First-principles data

HSE06 gives BeCu<sub>2</sub>S<sub>2</sub> (P-4m2, no. 115) a volume per atom of 14.4 Å3/atom. rev-vdW-DF2 predicts that BiSeI (Pnma, no. 62) has a total magnetic moment per atom of 0.00 μB per atom. r²SCAN predicts that HgAlF5 (Immm) has a volume per atom of 13.7 Å3/atom. r²SCAN+rVV10 gives HfMgRb<sub>2</sub>S<sub>4</sub> (C2, no. 5) a volume per atom of 30.6 Å3/atom. HSE06 predicts that HfTlF<sub>5</sub> (Cmcm, no. 63) has a computed minimum direct energy gap of 5.09 eV. PBE gives ordered K<sub>0.5</sub>Na<sub>0.5</sub>Br (R-3m, no. 166) a total magnetic moment per atom of 0.00 μB per atom. anisotropic Eliashberg theory in PBEsol predicts that LaSi<sub>2</sub> (P6/mmm, no. 191) has a superconducting critical temperature T<sub>c</sub> (anisotropic Migdal–Eliashberg) of 10.5 K. Experimentally, LaSi2 (I41/amd) has a superconducting temperature of 2.3 K (from the heat capacity). r²SCANh predicts that LiLaOSe (P4/nmm) has a volume per atom of 19.0 Å3/atom. r²SCAN gives Ta<sub>3</sub>Na<sub>2</sub>Se<sub>9</sub> (Pm, no. 6) (spin polarisation off) a volume per atom of 26.9 Å3/atom. LDA predicts that SnTl<sub>2</sub>Te<sub>2</sub> (Cm, no. 8) has a computed minimum direct energy gap of 0.28 eV. r²SCAN predicts that CaYRh4Ge4 (P4/mmm) has an enthalpy of formation of -0.91 eV/atom. r²SCAN gives Na<sub>2</sub>PdSe<sub>2</sub>O<sub>8</sub> (P-1, no. 2) an enthalpy of formation of -1.08 eV/atom. r²SCAN gives tetragonal B2O4Zn (No. 82) a theoretical density of 4.32 g cm⁻³, an energy above the convex hull of competing phases of 38 meV/atom and an E<sub>coh</sub> per atom of 5.92 eV/atom. In experiments on B2O4Zn (phase not stated), the density is 4.2 g/cm³ (single crystal). PBE predicts that Li<sub>2</sub>KBSe<sub>3</sub> (P2<sub>1</sub>/m, no. 11) has a K<sub>0</sub> of 10 GPa. r²SCAN+rVV10 gives CdHg<sub>2</sub>Tl<sub>2</sub>Te<sub>4</sub> (C2/c, no. 15) a K<sub>0</sub> of 24 GPa. HSE06 predicts that Ba3MnPdO5 (C2/c) has a maximum on-site magnetic moment of 3.24 μB, a μ_0M_s of 0.00 T and a FM stabilisation energy against the most favourable competing order of 0.0 meV per magnetic atom.